DFT results

## Ca4Sn2O in I41/amd
HSE06 hybrid DFT results
calculated energy gap: 0.00 eV

## Y4Ga2O9 in P2_1/c, No. 14, start: r²SCAN
GW (G₀W₀@r2SCAN) results
calculated energy gap: 6.07 eV

## olivine MgMnGeO4
HSE06 hybrid DFT results
calculated energy gap: 3.41 eV

## aluminium tantalate in C2/m, No. 12
DD-r2SCANH with spin-orbit coupling results
calculated energy gap: 7.11 eV

## K2Ca(SeO3)2 in R-3m
HSE06 hybrid DFT results
calculated energy gap: 5.79 eV

## BaCoSi2 in Pmmn, No. 59
r2SCAN meta-GGA results
calculated energy gap: 0.00 eV

## Sm2Sn2O7 in Fd-3m
HSE06 hybrid DFT results
remark: 4f levels left out
calculated energy gap: 4.58 eV

## monoclinic Li2ZrO3 in C2/c
PBE0 results
calculated energy gap: 6.35 eV
experimental value: smallest direct gap = 5.5 eV (powder, UV-vis diffuse reflectance)

## Gd2ZrO5 in C2/c, No. 15
HSE06 hybrid DFT results
calculated energy gap: 4.76 eV

## Sr5NiNb36O96 in Pm, No. 6
HSE06 hybrid DFT results
calculated energy gap: 3.79 eV

## calcium hexaborate in P2_1/c, No. 14
HSE06 hybrid DFT results
calculated energy gap: 7.69 eV

## CALYO in I4mm, No. 107
HSE06 hybrid DFT results
calculated energy gap: 5.14 eV

## orthorhombic lanthanum tantalate
DD-RSH-CAM with spin-orbit coupling results
calculated energy gap: 5.99 eV

## Ba7Ti6O19 in C2/m, No. 12
r2SCAN meta-GGA results
calculated energy gap: 2.62 eV

## ScZr in P-6m2, No. 187
r2SCAN+rVV10 results
calculated energy gap: 0.00 eV

## Cs2TiGe3O9 in P6_3/m, No. 176
DD-r2SCANH with spin-orbit coupling results
calculated energy gap: 6.39 eV

## LiCuO2 in C2/m
r2SCAN meta-GGA results
calculated energy gap: 0.74 eV

## La8YCu7O24 in Pm-3m, No. 221
r2SCANh results
calculated energy gap: 0.45 eV

## InAsTe3 in R3m, No. 160
HSE06 hybrid DFT results
calculated energy gap: 1.01 eV

## NiZn15Sn16Sb32 in P-4, No. 81, ISPIN = 1
HSEsol results
calculated energy gap: 0.00 eV

## HgCd3S4 in I-42m, No. 121
r2SCAN+rVV10 results
calculated energy gap: 1.05 eV

## Na3BS3 in C2/c
HSE06 hybrid DFT results
calculated energy gap: 3.61 eV

## Ga4Sb2O9 in Pbam, No. 55
r2SCAN meta-GGA results
calculated energy gap: 3.28 eV

## Zr2PSe2 in P6_3mc, No. 186
vdW-DF-cx results
calculated energy gap: 0.00 eV

## InPF6 in R-3m, No. 166
HSE06 hybrid DFT results
calculated energy gap: 5.69 eV

## Ni2GaAs in P2_1/c, No. 14
HSE06 hybrid DFT results
calculated energy gap: 0.00 eV

## ilmenite-type TlSbO3 in R-3
G0W0 with spin-orbit coupling results
calculated energy gap: 4.07 eV

## sodium metasilicate in Cmc2_1, No. 36
HSE06 hybrid DFT results
calculated energy gap: 5.75 eV

## La2Ge5 in Cmmm, No. 65
r2SCAN+rVV10 results
calculated energy gap: 0.00 eV

## ZnHfF6 in Fm-3m, No. 225
r2SCAN+rVV10 results
calculated energy gap: 6.79 eV

## ReTe2Cl4 in I-4, No. 82
HSE06 hybrid DFT results
calculated energy gap: 3.04 eV

## LaIrIn2 in Cmcm, No. 63
r2SCAN meta-GGA results
calculated energy gap: 0.00 eV